kalsilite (AlKSiO4) (space group P63, No. 173), -3% equibiaxial strain in (11-20), other strain components zero by DFT-PBEsol => avg. NN distance rNN 1.802 Å, minimum distance from K to its nearest neighbors 2.812 Å, longest center-to-vertex distance in the K coordination polyhedron 2.936 Å
Ag5CuSn2 (space group Pmm2), +1.5% uniaxial strain along [100] by SCAN => near-Fermi-level density of states (DOS, window half-width ≈ 0.2 eV) 0.241 states/eV per atom
InLiCs2Cl6 (space group P4/mmm, No. 123), +3.6% strain applied along the [110] axis by DFT-PBEsol => lattice parameter a 5.210 Å, c-axis length 10.47 Å, density 3.510 g cm⁻³, avg. NN distance rNN 2.708 Å, minimum distance from Cs to its nearest neighbors 3.432 Å, longest center-to-vertex distance in the Cs coordination polyhedron 3.432 Å
Al2Ga3InN6 (space group Cm, No. 8) by PET-MAD-S 1.6 (machine-learned potential) => volume 11.7 Å^3/atom
Mo3TaS5Se3 (space group Pm, No. 6), uniaxial ε_[001] = +1.5%, ε⊥ = 0 by GFN1-xTB (tight binding) => near-Fermi-level density of states (DOS, window half-width ≈ 0.4 eV) 0.285 states/eV per atom, strain energy Es 1.044 meV/atom, tension-positive uniaxial stress 1.190 GPa
K3As (space group Fm-3m) by DFT-PBEsol => volume 32.4 Å^3/atom [experiment: K3As (P63/mmc): volume = 36.99 Å³/atom (diffraction)]
In2GaAlN4 (space group Cm), +0.75% uniaxial strain along [100] by GFN1-xTB (tight binding) => strain energy Es 0.139 meV/atom, tension-positive uniaxial stress 0.744 GPa
Pb3Sn2Si3 (space group P3m1, No. 156) by RPBE (remark: doubtful) => near-Fermi-level density of states (DOS, window half-width ≈ 0.2 eV) 0.325 states/eV per atom
Nb2S5 (space group Pbam, No. 55) by DFT-PBEsol => calculated electronic band gap 0.38 eV
ordered SnZr0.5Ti0.5O3 (space group P4mm, No. 99) by DFT-PBE => minimum optical phonon frequency ω_min at the Γ point (imaginary modes negative) -28.81 1/cm
PdCs2C2 (space group P-3m1, No. 164) by DFT-PBE => calculated electronic band gap 1.70 eV
Sn2Cu3Ag3 (space group Pm, No. 6), biaxial ε∥ = +1.5%, (001) plane by DFT-PBEsol => lattice parameter a 5.147 Å, b 4.587 Å, c-axis length 5.544 Å, density 9.543 g cm⁻³, avg. NN distance rNN 2.729 Å, minimum distance from Sn to its nearest neighbors 2.717 Å
CrWS6 (space group P4/mmm, No. 123) by DFT-PBEsol => volume 23.6 Å^3/atom
alpha-cristobalite-like CO2 (space group P41212), +1.5% uniaxial strain along [001] by PET-OMAD-S+D3(BJ) (machine-learned potential) => strain energy Es 1.010 meV/atom, tension-positive uniaxial stress 2.899 GPa
Ga4TeSe2S (space group Cm) by DFT (LDA) (remark: doubtful: the gap is so narrow that the bands may be crossed or inverted) => calculated smallest direct gap 0.718 eV
Cd2Hg2SeTe3 (space group Pm) by SevenNet-0 (machine-learned potential) => volume 35.2 Å^3/atom
ordered Sn0.25Si0.75O2 (space group P3m1, No. 156) by SevenNet-l3i5+D3(BJ) (machine-learned potential) => volume 19.6 Å^3/atom
Pb2Ta2Ca (space group P4/nmm, No. 129) by LAK => calculated electronic band gap 0.00 eV
TiS2 (space group P-3m1, No. 164) by DFT (LDA) => elastic tensor component C13 14.99 GPa, elastic tensor component C33 63.55 GPa, elastic tensor component C44 21.92 GPa, polycrystalline Poisson's ratio ν (Hill average) 0.202
VOBr, sheet, -0.75% biaxial strain in its plane by hybrid DFT (HSE06) => total magnetic moment per atom 0.67 μ_B/atom
Al3Ga2N2As3 (space group Cm, No. 8) by DFT-PBEsol => density 4.558 g cm⁻³, avg. NN distance rNN 2.075 Å, lattice parameter a 12.23 Å, b 3.668 Å, c-axis length 8.959 Å, ∠(a, c) of the conventional cell 120.9 deg
BaPbFeBiO6 (space group F-43m), spins alternating (001) planes by DFT-PBE => maximum local spin moment 2.576 μB
B2 AlFe by DFT-PBEsol => density 5.966 g cm⁻³, avg. NN distance rNN 2.465 Å, lattice parameter a 2.846 Å, mean distance d_avg of the 8 nearest atoms from the Fe site 2.465 Å [experiment: density = 5.56 g/cm³, a = 2.9 Å (B2, κ2 phase in aluminium bronze)]
w-BN (space group P63mc, No. 186) by MACE-MPA-0 (machine-learned potential) => Hill-averaged shear modulus GH 316.1 GPa, aggregate Young's modulus Y (VRH) 751.1 GPa, elastic tensor component C11 864.2 GPa, elastic tensor component C12 194.5 GPa, elastic tensor component C13 126.2 GPa, elastic tensor component C33 990.0 GPa [experiment: BN (cubic, F-43m): shear modulus = 409 GPa (isotropic average); BN (hexagonal, P63/mmc): Young's modulus = 85.91 GPa (ceramic, 296 K, hot-pressed, anisotropic, parallel direction)]
ordered FeTa2S2.5Se2.5 (space group Cm, No. 8), collinear AFM, moments changing sign from one (001) plane to the next by PBE+D3(BJ) => total magnetic moment per atom 0.00 μ_B/atom
MnCdS2 (space group R-3m, No. 166), using the CdMnSe2 cell parameters by DFT-PBE => total magnetic moment per atom 0.00 μ_B/atom
SrMg2 (space group Fd-3m) by DFT (r2SCAN) => near-Fermi-level density of states (DOS, window half-width ≈ 0.4 eV) 0.694 states/eV per atom
Zn3Pt3Si2 (space group Pmmm), at 8 GPa by DFT-PBE => near-Fermi-level density of states (DOS, window half-width ≈ 0.2 eV) 0.277 states/eV per atom
Ti2ZrBa3O9 (space group P-3m1, No. 164), strained +4.5% in shear between [0001] and [1-100] by DFT-PBE => harmonic mean of the directional hole effective masses 1.183 m0, strain energy Es 8.746 meV/atom, shear stress component 4.541 GPa
ordered Ge2.5Sn0.5N4 (space group I-4, No. 82) by DFT-PBEsol (remark: without LO-TO splitting) => highest-frequency Γ mode without LO–TO splitting 838 1/cm
SnHfO4 (space group P-421m, No. 113) by DFT (r2SCAN) => formation energy from the elements -2.79 eV per atom
WPt (space group P4/mmm) by EAM (force field) => minimum optical phonon frequency ω_min at the Γ point (imaginary modes negative) 79.17 1/cm